Simulation summary

Within HSE06, Mg substituting for Cu in AgCuS (space group Cmcm) (25% Mg) is found to have a calculated max. energy gap near E_F of 0.580 eV and a calculated energy gap between occupied and unoccupied states of 0.000 eV. Experimentally, undoped AgCuS (room-temperature orthorhombic (beta), Cmc21) has a band gap of 1.25 eV (powder, 300 K, diffuse reflectance).

Within HSE06, Si_Sb (site 1 of 4) in In3AlAs2Sb2 (space group Cm) (1 in 8) is found to have a calculated max. energy gap near E_F of 0.251 eV and a calculated energy gap between occupied and unoccupied states of 0.000 eV.

Within PBEsol+D3(BJ), Li2CdSiO4 (space group Pmn21) is found to have a calculated max. energy gap near E_F of 2.773 eV and a calculated energy gap between occupied and unoccupied states of 2.773 eV.

elpasolite-type K2LiFeF6 (space group Fm-3m) was studied in HSE06, where its calculated max. energy gap near E_F equals 5.118 eV, its calculated energy gap between occupied and unoccupied states equals 5.118 eV and its largest local spin magnetic moment μ_spin equals 4.257 μ_B.

Within HSE06, neutral V_O (site 2 of 7) in BaCuP2O7 (space group P-1) (44-atom cell) is found to have a calculated max. energy gap near E_F of 2.502 eV, a calculated energy gap between occupied and unoccupied states of 2.502 eV, a net spin magnetic moment per cell of 4 μ_B and a largest local spin magnetic moment μ_spin of 0.801 μ_B.

Within r²SCAN, Ga7AlAs8 (space group Fmm2) is found to have a calculated max. energy gap near E_F of 1.154 eV and a calculated energy gap between occupied and unoccupied states of 1.154 eV.

Mg_Na (11-fold site) in Na3CoO2 (space group P42/mnm) (1 in 24) was studied in r2SCAN+rVV10, where its calculated max. energy gap near E_F equals 0.520 eV and its calculated energy gap between occupied and unoccupied states equals 0.319 eV.

Neutral V_Br in KHBr2 (space group P63/mmc) (32-atom cell) was studied in HISS, where its calculated max. energy gap near E_F equals 3.888 eV, its calculated energy gap between occupied and unoccupied states equals 3.888 eV, its net spin magnetic moment per cell equals 1 μ_B and its largest local spin magnetic moment μ_spin equals 0.677 μ_B.

Within RS-DDH, Cu_Si in spinel magnesium orthosilicate (1 in 8) is found to have a calculated max. energy gap near E_F of 5.005 eV, a calculated energy gap between occupied and unoccupied states of 3.324 eV, a net spin magnetic moment per cell of 3 μ_B and a largest local spin magnetic moment μ_spin of 1.172 μ_B. When undoped Mg2SiO4 (Pnma) is measured, the optical gap is 8.4 eV (optical absorption and reflectivity).

Cd_Zn (site 2 of 3) in α-zinc phosphide (1 in 24) was studied in CAM-B3LYP+SOC (remark: doubtful: the cell isn't fully relaxed), where its calculated max. energy gap near E_F equals 3.684 eV and its calculated energy gap between occupied and unoccupied states equals 3.684 eV. In the lab, undoped Zn3P2 (P42/nmc) shows a band gap of 1.5 eV (300 K, direct).

A neutral Mg-on-Cd antisite (site 1 of 2) in MgCdS2 (space group P3m1) (32-atom cell) was studied in HSE06, where its calculated max. energy gap near E_F equals 3.034 eV and its calculated energy gap between occupied and unoccupied states equals 3.034 eV.

I_S (site 2 of 3) in AgCu2PS4 (space group Pmn21) (1 in 16) was studied in mTASK (remark: doubtful), where its calculated max. energy gap near E_F equals 0.788 eV.